Computed values

BEEF-vdW predicts that Pb2Sn2S3Te [Pmm2] has an average volume per atom of 30 Å^3/atom. LDA predicts that CaF2-type NiSi2 has an average volume per atom of 13 Å^3/atom. In the lab, NiSi2 (Fm-3m) shows a volume of 13.17 Å³/atom (diffraction). PBEsol gives In3AlAs3P [P4/mmm] an average volume per atom of 21 Å^3/atom. PET-OMat-S (machine-learned potential) predicts that alpha-WP2 has an average volume per atom of 15 Å^3/atom. Experiment gives it a volume of 14.60 Å³/atom (diffraction). PBEsol predicts that Au12InSb3 [Fmm2] has an average volume per atom of 19 Å^3/atom. PBEsol predicts that CdHg2SeTe2 [Cmc2_1] has an average volume per atom of 32 Å^3/atom. PET-OMat-S (machine-learned potential) predicts that MgPb2Sn2Se5 [Imm2] has an average volume per atom of 27 Å^3/atom. PBEsol gives CuHg2BSe2S2 [P1] an average volume per atom of 20 Å^3/atom. HSE06 predicts that Ti3Al [P63/mmc] has an average volume per atom of 16 Å^3/atom. When it is measured, the volume is 16.72 Å³/atom (300 K, diffraction). r2SCAN predicts that B20 FeGe has an average volume per atom of 13 Å^3/atom. Experimentally, it has a volume of 12.89 Å³/atom (diffraction). PBEsol gives K3VO4 [I-42m] an average volume per atom of 20 Å^3/atom. Experimentally, it has a volume of 17.82 Å³/atom (diffraction). r2SCAN predicts that Hf2Ti4SiGeO16 [Immm] has an average volume per atom of 10 Å^3/atom.